Calculated properties

Q: What does DFT-PBE give for the (11-20) surface of TaPbSe2 (space group P-6m2) (7.0 Å film)?
A: The calculated band gap is 0.00 eV.
Experimentally, bulk TaPbSe2 (P-6m2) has a band gap of 0 eV (a metal, no gap).

Q: What does r2SCAN+rVV10 give for a (11-20)-oriented surface of aluminium monoxycarbide (Al$_{2}$CO) (space group P-6m2) (film 8.6 angstroms in thickness)?
A: The electron affinity is 2.61 eV.

Task: estimate the hybrid DFT (HSE06) result for a $\mathrm{Pt_{Mn}}$ center (site 1 of 2) in Mn$_{2}$BiSbO$_{6}$ (space group R3) (on 1 of 6 sublattice sites).
Answer: net spin moment of the cell 21 μB and largest spin moment on one atom 4.380 μB

Task: estimate the SCAN result for Al$_{2}$Ga$_{3}$As$_{3}$Sb$_{2}$ (100) (space group I-4m2) (film 6.3 angstroms in thickness).
Answer: work function 4.98 eV

Task: estimate the PBE0@PBE result for a two-dimensional (2D) nanosheet of indium(II) sulfide (InS) (space group P6$_{3}$/mmc) (2 layers thick).
Answer: electron affinity 4.10 eV

Task: estimate the rev-vdW-DF2 result for a two-dimensional (2D) nanosheet of Bi$_{2}$PbSe$_{4}$ (space group R-3m) (1 layer thick).
Answer: mean electron mass 0.11 electron masses

Q: What does DFT (LDA) give for 1T-chromium ditelluride (space group P-3m1)?
A: The net moment is 0.79 μB per atom.
Experiment gives it a saturation moment per atom of 0.5667 μB.

Task: estimate the PET-OMAD-S (machine-learned potential) result for Mo$_{2}$Nb (space group Fmmm).
Answer: shear modulus (Hill average) 75.46 GPa and Young's modulus (Hill average) 203.3 GPa

Q: What does DFT-PBE give for a $\mathrm{Se_{Cl}}$ center in vacancy-ordered double perovskite cesium hexachlorotungstate(IV) (space group Fm-3m) (on 1 of 24 sublattice sites) (remark: doubtful)?
A: The density of states within about 0.4 eV of the Fermi level is 0.702 states/eV per atom.

Q: What does rev-vdW-DF2 give for a two-dimensional (2D) nanosheet of α-stannous selenide (space group Pnma) (2 layers thick) (remark: doubtful)?
A: The hole mass (harmonic mean over directions) is 0.191 m_e.

Task: estimate the DFT-PBEsol result for a $\mathrm{Mg_{Ge}}$ center (site 1 of 2) in germanium (Ge) (space group P6$_{3}$/mmc) (on 1 of 36 sublattice sites).
Answer: density of states within about 0.4 eV of the Fermi level 0.434 states/eV per atom

Task: estimate the PBE+D3(BJ) result for a neutral $\mathrm{V_{Cl}}$ center (site 2 of 3) in Ca$_{6}$PBiCl$_{6}$ (space group P4/mmm) (28-atom simulation cell) (remark: doubtful).
Answer: net spin moment of the cell 0.111 μB and largest spin moment on one atom 0.032 μB

Task: estimate the DFT (r2SCAN) result for a neutral Lu-on-La antisite (site 2 of 2) in La2Y2Lu2O9 (space group P3m1) (45-atom cell, from the pure elements) (remark: doubtful: it includes the strain energy of another functional's geometry).
Answer: defect formation energy -0.44 eV

Q: What does HSE06@PBE give for SnGeSe2 (space group P21/m)?
A: The calculated band gap is 0.95 eV.

Q: What does LAK give for wurtzite magnesium monoxide (10-10) (space group P6$_{3}$mc) (film 14.3 angstroms in thickness) (remark: doubtful: it includes the strain energy of another functional's geometry)?
A: The surface energy is 1.52 J/m².
In experiments on MgO (phase not stated), the surface energy is 1.2 J/m² (single crystal, 77 K, approximate mean effective surface energy to initiate cleavage, pre-cracked and tested at -196 C, double-cantilever beam cleavage).

Task: estimate the PET-OMat-S (machine-learned potential) result for CdGeP2 (space group R3m).
Answer: volume 23.9 Å³ per atom
In experiments on CdGeP2 (I-42d), the volume is 22.15 Å³/atom (diffraction).